Hf₂Pd (space group I4/mmm) by r2SCAN => shear modulus 57 GPa, E 152 GPa
K₂Li₄Te₃ (space group I4/mmm) by r2SCAN => shear modulus 15 GPa, E 37 GPa
TaCoGe (space group Pnma) by r2SCAN => shear modulus 115.9 GPa, E 298 GPa
LiAlH₄ (space group I4̄) by r2SCAN => shear modulus 2 GPa, E 5 GPa
HoTiO₃Cl (space group C2/m) by r2SCAN+rVV10 => shear modulus 46 GPa, E 121 GPa
ThCoAl (space group Pnma), spin polarisation off by r2SCAN => shear modulus 55.6 GPa, E 141 GPa
Hf₂Re₃Os (space group P6₃/mmc) by r2SCAN => shear modulus 82 GPa, E 225 GPa
Ba₂ScUO₆ (space group Fm3̄m) by r2SCAN+U => shear modulus 75 GPa, E 191 GPa
Y₂Pt (space group Pnma) by r2SCAN => shear modulus 24 GPa, E 66 GPa
CrBe2 (space group P63/mmc) by r2SCAN => shear modulus 168 GPa, E 346 GPa
Ti3ZnSb2 (space group P-4m2) by r2SCAN => shear modulus 45 GPa, E 120 GPa
K₂SrP₄O₁₂ (space group I4̄) by r2SCAN => shear modulus 24 GPa, E 55 GPa
Ni2MnGe (space group Pmma) by r2SCAN => shear modulus 59 GPa, E 158 GPa
ScBC (space group P6₃/mmc) by r2SCAN => shear modulus 224 GPa, E 509 GPa
SrZn₂N₂ (space group P3̄m1) by r2SCAN+rVV10 => shear modulus 86 GPa, E 209 GPa
cubic Co₃O₄ by r2SCAN+U => shear modulus 88.8 GPa, E 235 GPa [measured: shear modulus 83.7 GPa (polycrystal, 295 K, resonant ultrasound spectroscopy), Young's modulus 219 GPa (polycrystal, 295 K, resonant ultrasound spectroscopy)]
LuCoB₄ (space group Cmmm) by r2SCAN => shear modulus 188 GPa, E 441 GPa
V₆GeSb (space group Pm3̄) by r2SCAN => shear modulus 78 GPa, E 207 GPa
Cu₂MgTiO₄ (space group C2/m) by r2SCAN => shear modulus 56 GPa, E 148 GPa
LiBF4 (space group Cmcm) by r2SCAN+rVV10 => shear modulus 28 GPa, E 67 GPa
ZrRh6Si4 (space group P-6m2) by r2SCAN => shear modulus 96 GPa, E 254 GPa
Ti2MoIr3Ga3 (space group R-3c) by PBE => shear modulus 49.7 GPa, E 137 GPa
GdBe₂Si₂ (space group I4/mmm) by r2SCAN => shear modulus 35.6 GPa, E 95 GPa
NaLi₂NbO₄ (space group I4̄2m) by r2SCAN => shear modulus 23.9 GPa, E 62 GPa
LaAgAu (space group Pnma) by r2SCAN => shear modulus 22 GPa, E 60 GPa
LuCuSi (space group P6₃/mmc) by r2SCAN => shear modulus 60 GPa, E 150 GPa
Ti3O4F4 (space group C2) by r2SCAN+rVV10 => shear modulus 55 GPa, E 136 GPa
Eu₂Co₃RuP₄ (space group C222) by r2SCAN => shear modulus 55 GPa, E 137 GPa
BaAgSi (space group P6₃/mmc) by r2SCAN => shear modulus 22 GPa, E 57 GPa
VCo₂Cu (space group Fm3̄m) by r2SCAN => shear modulus 91 GPa, E 235 GPa
Zr₆Pb₂Se (space group P6̄2m) by r2SCAN => shear modulus 48 GPa, E 126 GPa
Tl₂PS₃ (space group P1̄), spin polarisation off by r2SCAN+rVV10 => shear modulus 8 GPa, E 22 GPa